Computed values

triclinic La4InGa3O12 [No. 2] | r²SCAN | shear modulus (Hill average) 78.48 GPa | Young's modulus (Hill average) 204.1 GPa | Poisson's ratio (Hill average) 0.300 | longitudinal speed of sound in a polycrystal 6.197 km/s | transverse speed of sound in a polycrystal 3.310 km/s
orthorhombic BaPbBi2 [No. 63], in the BaSnBi2 lattice | r²SCAN | calculated band gap 0.00 eV
orthorhombic Pd3Cu3Ga2 [No. 47] | r²SCAN | density of states within about 0.2 eV of the Fermi level 0.268 states/eV per atom | shear modulus (Hill average) 58.41 GPa | Young's modulus (Hill average) 156.8 GPa | Poisson's ratio (Hill average) 0.342 | longitudinal speed of sound in a polycrystal 4.920 km/s | transverse speed of sound in a polycrystal 2.410 km/s
Mg2Zn2SeTe3 [P-4m2] | MACE-MPA-0 (machine-learned potential) | bulk modulus 42 GPa
tetragonal CoAu2Al2 [No. 139] | v2-sregTM | density of states within about 0.2 eV of the Fermi level 0.486 states/eV per atom | spin polarisation near the Fermi level -26.94 % | largest spin moment on one atom 1.840 μB
SiF4 [C2/c], +1% biaxial strain in the (001) plane | HSE06+D3 | longest distance from F to its first shell of neighbours 1.564 Å | strain normal to the (001) plane -0.742 %
tetragonal W2VO6 [No. 136] | GGA-PBEsol (remark: doubtful) | formation energy -2.15 eV/atom
KCN [R3m] | GGA-PBEsol | hole mass (harmonic mean over directions) 3.232 m_e
rhombohedral CaSiCl6 [No. 148] | r²SCAN (remark: doubtful) | hole mass (harmonic mean over directions) 4.356 m_e
monoclinic GeH3BCl5PPb [No. 11], pressurized to 1 GPa | r²SCAN+D3(BJ) (remark: doubtful) | hole mass (harmonic mean over directions) 2.698 m_e
tetragonal chromium monoxide [No. 131], -2.4% (001) biaxial strain | WC | largest spin moment on one atom 2.888 μB
hexagonal zinc sulphide | rVV10 | volume 20.4 Å³/atom; vs measured: volume = 19.81 Å³/atom (diffraction)
monoclinic C7H4Cl2O [No. 4] | r²SCAN+D4 (remark: doubtful) | hole mass (harmonic mean over directions) 2.945 m_e
Y3Ni2MnAl3 [P-62m], spins up-up-down | GGA-PBEsol | largest spin moment on one atom 2.564 μB | density of states within about 0.4 eV of the Fermi level 0.784 states/eV per atom | spin polarisation near the Fermi level -1.77 %
chalcopyrite cadmium germanium phosphide [No. 122], +2.4% (110) biaxial strain | DD-r²SCANH | calculated band gap 1.39 eV; vs measured: unstrained CdGeP2 (chalcopyrite, I-42d): band gap = 1.8 eV (298 K)
ZrCo6Ge4Si2 [P-6m2] | PET-OMat-S (machine-learned potential) | volume 12.8 Å³/atom
hexagonal CHI3 [No. 173], pressurized to 3 GPa | HSE06+D3 | volume 25.1 Å³/atom
tetragonal Co2NbGe2 [No. 127] | SevenNet-l3i5 (machine-learned potential) | formation energy -0.23 eV/atom
trigonal PdAuAg2 [No. 164] | LDA | calculated band gap 0.00 eV
orthorhombic In4GaAsSb4 [No. 44], ε_biax = +1.6% in the (001) plane, all other strains zero | SOGGA (remark: doubtful) | energy relative to the unstrained cell 5.043 meV/atom
monoclinic C10Br8N2 [No. 14] | LDA | calculated smallest direct gap 2.153 eV
tetragonal LuGaAl2O6 [No. 123] | r²SCAN | volume 9.6 Å³/atom
trigonal HfV2SiC4 [No. 156], pressurized to 4 GPa | r²SCAN | density of states within about 0.2 eV of the Fermi level 0.556 states/eV per atom
monoclinic La2ScGaO6 [No. 12] | evGW0@r²SCAN | calculated band gap 6.00 eV